formula  symmetry  system  expt.  method  remark  result
potassium hexachloromolybdate(IV) (K2MoCl6)  Fm-3m  -  -  revPBE  -  N(E) within ~0.2 eV of E_F 0.564 states/eV per atom; spin polarization near the Fermi level 100 %; largest local magnetic moment (spin contribution) 1.655 μB
InSbPAs  Pmm2  -  -  r2SCAN  doubtful: it relaxed to a cell whose proportions differ from the given one's by over 8%  N(E) within ~0.2 eV of E_F 0.221 states/eV per atom; Fermi velocity averaged over the Fermi surface 6.723 10⁵ m/s
In2GaAlSb4  P3m1  -  -  PBEsol  doubtful  N(E) within ~0.2 eV of E_F 0.026 states/eV per atom
CoFe  P2/c  -  CoFe (Pm-3m): ordered moment = 2.8 μB (for Fe, ordered alloy, approximate, neutron diffraction and magnetization)  LDA  -  N(E) within ~0.2 eV of E_F 1.341 states/eV per atom; spin polarization near the Fermi level -40.45 %; largest local magnetic moment (spin contribution) 2.314 μB
ordered Hf0.5Ti0.5NbCN  P3m1  -  -  LDA  -  N(E) within ~0.2 eV of E_F 0.233 states/eV per atom
HfSTe  P6_3mc  -  -  LDA  doubtful  N(E) within ~0.2 eV of E_F 0.313 states/eV per atom
TaTiSi2  Cmmm  +1.6% (010) biaxial strain, out-of-plane dimension fixed  -  PBE  -  N(E) within ~0.2 eV of E_F 0.528 states/eV per atom
Mg2Cu3Ag  R-3m  -  -  r²SCAN+D4  -  N(E) within ~0.2 eV of E_F 0.387 states/eV per atom
MoReSe4  Cm  -  -  rev-vdW-DF2  -  N(E) within ~0.2 eV of E_F 0.434 states/eV per atom
In2B2P3As  Pm  -  -  PBEsol  -  N(E) within ~0.2 eV of E_F 0.190 states/eV per atom
WVS2Se2  P-6m2  -  -  PBE+D3(BJ)  -  N(E) within ~0.2 eV of E_F 0.248 states/eV per atom; spin polarization near the Fermi level -6.17 %; largest local magnetic moment (spin contribution) 0.772 μB
Sn3Se2  P2_1/m  -  -  WC  -  N(E) within ~0.2 eV of E_F 0.236 states/eV per atom
Mn3SnC  Pm-3m  +2% (001) biaxial strain, out-of-plane dimension fixed  unstrained Mn3SnC (cubic antiperovskite, Pm-3m): ordered moment = 2.4 μB (powder, for Mn, neutron diffraction)  PBE  -  N(E) within ~0.2 eV of E_F 0.892 states/eV per atom; spin polarization near the Fermi level -28.06 %; largest local magnetic moment (spin contribution) 1.249 μB; strain energy per atom 14.34 meV per atom; mean in-plane stress σ_∥ (positive = tensile) 9.086 GPa
Y2BiP3  P-6m2  -  -  RPBE  doubtful  N(E) within ~0.2 eV of E_F 0.138 states/eV per atom
MoGeSi  I4mm  -  -  LDA  -  N(E) within ~0.2 eV of E_F 0.151 states/eV per atom; Fermi velocity averaged over the Fermi surface 4.233 10⁵ m/s
ZrMoSi  P-62m  -  -  PBE  -  N(E) within ~0.2 eV of E_F 1.064 states/eV per atom
Mg7Ta  Fm-3m  uniaxial strain ε = +3% along [001]  -  PBE  doubtful  N(E) within ~0.2 eV of E_F 0.408 states/eV per atom
MgAg2  Fd-3m  -  -  r2SCAN  -  N(E) within ~0.2 eV of E_F 0.386 states/eV per atom; isotropic shear modulus μ (Hill approximation) 26.74 GPa; VRH Young's modulus 72.07 GPa; single-crystal elastic constant C11 103.0 GPa; single-crystal elastic constant C12 66.87 GPa; single-crystal elastic constant C44 34.75 GPa
EuAgBi  P6_3/mmc  -  -  LDA  doubtful  N(E) within ~0.2 eV of E_F 0.482 states/eV per atom; spin polarization near the Fermi level 80.02 %
VTaC2  R-3m  +1% biaxial strain in the (0001) plane  -  LDA (VWN)  -  N(E) within ~0.2 eV of E_F 0.443 states/eV per atom; Fermi velocity averaged over the Fermi surface 4.688 10⁵ m/s
ZnB4Ge  Pmmm  at 9 GPa  -  LDA  -  N(E) within ~0.2 eV of E_F 0.175 states/eV per atom
α-zirconium  -  -3.6% (0001) biaxial strain, out-of-plane dimension fixed  -  LDA  -  N(E) within ~0.2 eV of E_F 1.046 states/eV per atom; Fermi velocity averaged over the Fermi surface 3.730 10⁵ m/s; strain energy per atom 38.46 meV per atom; mean in-plane stress σ_∥ (positive = tensile) -8.530 GPa
δ′-dititanium nitride  I4_1/amd  under biaxial strain of -1% in the (100) plane  -  PBEsol  -  N(E) within ~0.2 eV of E_F 0.426 states/eV per atom; strain energy per atom 3.308 meV per atom; mean in-plane stress σ_∥ (positive = tensile) -4.098 GPa
NaTl-type LiCd  -  -  -  LDA  -  N(E) within ~0.2 eV of E_F 0.308 states/eV per atom; Fermi velocity averaged over the Fermi surface 10.72 10⁵ m/s